Computed values

In experiments on ZrIrSb (F-43m), the smallest direct gap is 1.9 eV (powder, diffuse reflectance). With HSE03, we obtain for half-Heusler ZrIrSb a computed minimum direct band gap of 2.248 eV.
With r2SCAN, we obtain for Z phase (NbCrN) (+1% [001] uniaxial strain) a mean density of states in a window of roughly ±0.2 eV centred on EF of 0.360 states/eV per atom, an E_strain of 1.557 meV per atom and an applied uniaxial stress (σ > 0 for tension) of 4.344 GPa.
Calculations on Cd2SiTe4 (I-42m) (on the lattice of Mg2SiTe4) with r2SCAN yield a computed minimum direct band gap of 2.058 eV.
With PET-OMAD-S (machine-learned potential), we obtain for ZrNbTa2Ge2 (P4mm, #99) (remark: without LO-TO splitting) a maximum zone-center phonon frequency (no LO-TO splitting) of 255 1/cm.
Calculations on BaLaGa2O6 (Fm-3m, #225) with r2SCAN yield a mean density of states in a window of roughly ±0.2 eV centred on EF of 0.942 states/eV per atom.
In experiments on P2S3 (phase not stated), the formation enthalpy is -19.2 kcal/mol, or -0.167 eV/atom (relative to white phosphorus). With r²SCAN+D3(BJ), we obtain for diphosphorus trisulfide (P2S3) (Pnma, #62) a formation energy per atom of -0.11 eV per atom.
Calculations on Ge2SnS3Se3 (P3m1, #156) with rVV10 yield a second-order elastic constant C44 of 8.09 GPa and a VRH Poisson's ratio of 0.302.
Calculations on Hg2Be3S5 (R3m, #160) with PET-OMat-S (machine-learned potential) yield a second-order elastic constant C44 of 32.50 GPa, a VRH Poisson's ratio of 0.290, a vL (polycrystal) of 4.607 km/s, a polycrystalline shear wave velocity of 2.506 km/s and a Debye characteristic temperature from elastic data of 313.0 K.
Calculations on LiNbIrGa (F-43m, #216) with PET-MAD-S 1.6+D3(BJ) (machine-learned potential) yield a bulk modulus K of 182 GPa.
With PBEsol, we obtain for SrLaRu2Ge2 (P4mm) a bulk modulus K of 61 GPa.
Calculations on In2Al3N5 (R-3m, #166) (7.5 GPa) with HSE06 yield a computed minimum direct band gap of 3.926 eV.
With SCAN0, we obtain for InGaAlAs3 (P3m1, #156) (-3% [0001] uniaxial strain) a computed minimum direct band gap of 1.788 eV.
Calculations on Li3LuSc2Te6 (P-31m, #162) with PBEsol yield a formation energy per atom of -1.22 eV per atom.
With PBEsol, we obtain for YInN2 (I4_1/amd, #141) an orientationally averaged effective hole mass (harmonic average) of 0.625 m_0, a G_Hill of 97.74 GPa, an isotropic Young's modulus in the Voigt–Reuss–Hill (VRH) scheme of 245.8 GPa, a second-order elastic constant C11 of 272.3 GPa and a second-order elastic constant C12 of 87.35 GPa.
With PBEsol, we obtain for ZrNiSi (P-62m) (remark: without LO-TO splitting) a maximum zone-center phonon frequency (no LO-TO splitting) of 427 1/cm.
With SOGGA11, we obtain for Fe2Pt3Ni (C2/m, #12) a mean density of states in a window of roughly ±0.2 eV centred on EF of 1.005 states/eV per atom, a degree of spin polarisation around EF of -54.01 % and a maximum local spin moment of 3.020 Bohr magnetons.
As measured, unstrained BAs (F-43m) has a smallest direct gap of 4.12 eV (298 K, ellipsometry). With TASK, we obtain for cubic BAs (F-43m) (+2% uniaxial strain along [001]) a computed minimum direct band gap of 3.330 eV.
Calculations on Al2InP3 (P6_322, #182) with PBEsol yield a mean density of states in a window of roughly ±0.4 eV centred on EF of 0.312 states/eV per atom.
With vdW-DF, we obtain for CaPt3ZnAl (P2/m, #10) a mean atomic volume of 18.7 A^3/atom.
Calculations on Nb4Se3S (P-6m2, #187) with r2SCAN yield a lowest ω_opt(Γ) (< 0 if imaginary) of 93.94 1/cm.
With r2SCAN, we obtain for CoPtSi4 (P4/mmm, #123) (9 GPa) a mean density of states in a window of roughly ±0.2 eV centred on EF of 0.209 states/eV per atom, a Drude plasma energy ħω_p averaged over directions of 5.263 eV, a ħω_p,ab of 5.426 eV, an unscreened plasma frequency along c of 4.923 eV, a (ρλ)_avg over directions of 15.50 10⁻¹⁶ Ω m² and an in-plane ρλ product of 15.11 10⁻¹⁶ Ω m².
Calculations on ScY2AlO6 (C2/m, #12) with MACE-MPA-0 (machine-learned potential) yield a formation energy per atom of -3.51 eV per atom.
Calculations on SiSn (P6_3mc, #186) with GFN1-xTB (tight binding) yield a mean atomic volume of 27.6 A^3/atom.
With HSE06, we obtain for Mg3Zn2Se2Te3 (R3m, #160) a computed minimum direct band gap of 1.884 eV.